Calculated properties

1. PtLiSi [F-43m], +3% biaxial strain in the (001) plane: r²SCAN (remark: without LO-TO splitting) maximum zone-center phonon frequency (no LO-TO splitting) 452 cm⁻¹
2. 15R-ZnS [R3m]: r²SCAN (remark: without LO-TO splitting) maximum zone-center phonon frequency (no LO-TO splitting) 341 cm⁻¹; vs experiment: ZnS (F-43m): highest zone-centre phonon = 277.5 cm⁻¹ (16 K, Raman scattering)
3. trigonal Nb$_{4}$TaCrN$_{6}$ [P3m1]: MACE-MPA-0 (machine-learned potential) (remark: without LO-TO splitting) maximum zone-center phonon frequency (no LO-TO splitting) 567 cm⁻¹
4. ThPdSn [F-43m], on the lattice of ThNiSn: AM05 (remark: without LO-TO splitting) maximum zone-center phonon frequency (no LO-TO splitting) 167 cm⁻¹
5. hexagonal VCsBr$_{3}$ [P6$_{3}$/mmc], +1.5% biaxial strain in the (10-10) plane: SevenNet-l3i5 (machine-learned potential) (remark: not the ground state; without LO-TO splitting) maximum zone-center phonon frequency (no LO-TO splitting) 211 cm⁻¹
6. HfSSe [P3m1], -1.5% biaxial strain in the (0001) plane: PBE+D3(BJ) (remark: without LO-TO splitting) maximum zone-center phonon frequency (no LO-TO splitting) 314 cm⁻¹
7. tetragonal AlGa$_{2}$P$_{3}$ [I$\bar{4}$m2], -1.6% biaxial strain in the (001) plane: GGA-PBE (remark: without LO-TO splitting) maximum zone-center phonon frequency (no LO-TO splitting) 447 cm⁻¹
8. K2PtC2 [P-3m1], +3% biaxial strain in the (11-20) plane: GGA-PBEsol (remark: without LO-TO splitting) maximum zone-center phonon frequency (no LO-TO splitting) 1721 cm⁻¹; vs experiment: unstrained K2PtC2 (P-3m1): highest zone-centre phonon = 1840 cm⁻¹ (powder, Raman)
9. tetragonal RhLaSi$_{3}$ [I4mm]: GGA-PBE (remark: without LO-TO splitting) maximum zone-center phonon frequency (no LO-TO splitting) 353 cm⁻¹
10. CsCl-type InPd, -0.5% uniaxial strain along [001]: GGA-PBEsol (remark: without LO-TO splitting) maximum zone-center phonon frequency (no LO-TO splitting) 146 cm⁻¹
11. monoclinic AlGaAu$_{3}$La [P2/m]: PET-OMat-S (machine-learned potential) (remark: without LO-TO splitting) maximum zone-center phonon frequency (no LO-TO splitting) 291 cm⁻¹
12. tetragonal TaRuBa$_{2}$O$_{6}$ [P4/mmm]: MACE-MPA-0 (machine-learned potential) (remark: without LO-TO splitting) maximum zone-center phonon frequency (no LO-TO splitting) 615 cm⁻¹
13. orthorhombic Ge$_{7}$Si [Pmm2], +1.5% biaxial strain in the (100) plane: GFN1-xTB (tight binding) (remark: without LO-TO splitting) maximum zone-center phonon frequency (no LO-TO splitting) 302 cm⁻¹
14. trigonal Ge$_{3}$Si [P3m1], +6.75% shear strain between [0001] and [11-20]: PET-OMat-S (machine-learned potential) (remark: without LO-TO splitting) maximum zone-center phonon frequency (no LO-TO splitting) 383 cm⁻¹
15. trigonal AlGaP$_{2}$ [P3m1], at 2 GPa: PET-OMAD-S (machine-learned potential) (remark: without LO-TO splitting) maximum zone-center phonon frequency (no LO-TO splitting) 449 cm⁻¹
16. orthorhombic ZnHg$_{3}$Te$_{4}$ [Cmmm]: PET-MAD-S 1.6 (machine-learned potential) (remark: without LO-TO splitting) maximum zone-center phonon frequency (no LO-TO splitting) 184 cm⁻¹
17. K4MnPtF12 [R-3m]: PET-OMat-S (machine-learned potential) (remark: without LO-TO splitting) maximum zone-center phonon frequency (no LO-TO splitting) 632 cm⁻¹
18. monoclinic Al$_{2}$ScInO$_{6}$ [Cm]: MACE-MPA-0+D3(BJ) (machine-learned potential) (remark: without LO-TO splitting) maximum zone-center phonon frequency (no LO-TO splitting) 761 cm⁻¹
19. hexagonal ThRb$_{2}$F$_{6}$ [P$\bar{6}$2m]: r²SCAN (remark: without LO-TO splitting) maximum zone-center phonon frequency (no LO-TO splitting) 442 cm⁻¹
20. rhombohedral Pb$_{5}$C$_{2}$Ge$_{2}$Sn [R3m]: PET-MAD-S 1.6 (machine-learned potential) (remark: without LO-TO splitting) maximum zone-center phonon frequency (no LO-TO splitting) 468 cm⁻¹
21. tetragonal Hg$_{5}$Se$_{4}$Te [I$\bar{4}$m2]: MACE-MPA-0 (machine-learned potential) (remark: without LO-TO splitting) maximum zone-center phonon frequency (no LO-TO splitting) 153 cm⁻¹
22. Nb3Co3GeSi2 [P-6]: MACE-MPA-0 (machine-learned potential) (remark: without LO-TO splitting) maximum zone-center phonon frequency (no LO-TO splitting) 410 cm⁻¹
23. rhombohedral Ag [R$\bar{3}$m]: GFN1-xTB (tight binding) (remark: without LO-TO splitting) maximum zone-center phonon frequency (no LO-TO splitting) 143 cm⁻¹
24. rhombohedral SbScSe$_{2}$Te [R3m]: PBE+D3(BJ) (remark: without LO-TO splitting) maximum zone-center phonon frequency (no LO-TO splitting) 255 cm⁻¹
25. Na3BiO4 [Cmmm], -1.6% biaxial strain in the (001) plane: PET-OMat-S (machine-learned potential) (remark: without LO-TO splitting) maximum zone-center phonon frequency (no LO-TO splitting) 539 cm⁻¹
26. rock-salt TiC [Fm$\bar{3}$m], at 4 GPa: PET-OMat-S (machine-learned potential) (remark: without LO-TO splitting) maximum zone-center phonon frequency (no LO-TO splitting) 485 cm⁻¹
27. tetragonal Ga$_{5}$NSb$_{4}$ [P4/mmm]: PET-OMAD-S (machine-learned potential) (remark: without LO-TO splitting) maximum zone-center phonon frequency (no LO-TO splitting) 646 cm⁻¹
28. C11b WSi$_{2}$: GGA-PBEsol (remark: without LO-TO splitting) maximum zone-center phonon frequency (no LO-TO splitting) 452 cm⁻¹; vs experiment: WSi2 (I4/mmm): highest zone-centre phonon = 450 cm⁻¹ (film, Raman scattering)
29. cubic SnTh [Pm$\bar{3}$m]: PET-OMat-S (machine-learned potential) (remark: without LO-TO splitting) maximum zone-center phonon frequency (no LO-TO splitting) 110 cm⁻¹
30. In4TeSeS2 [No. 156]: MACE-MPA-0+D3(BJ) (machine-learned potential) (remark: without LO-TO splitting) maximum zone-center phonon frequency (no LO-TO splitting) 264 cm⁻¹
31. marcasite-type RuAs$_{2}$ [Pnnm], at 8 GPa: r²SCAN (remark: without LO-TO splitting) maximum zone-center phonon frequency (no LO-TO splitting) 321 cm⁻¹
32. orthorhombic SiGe [Ama2], -2% uniaxial strain along [010]: GGA-PBEsol (remark: without LO-TO splitting) maximum zone-center phonon frequency (no LO-TO splitting) 474 cm⁻¹; vs experiment: Si0.5Ge0.5 (diamond-type random alloy, Fd-3m): highest zone-centre phonon = 490 cm⁻¹ (film, 300 K, Raman scattering)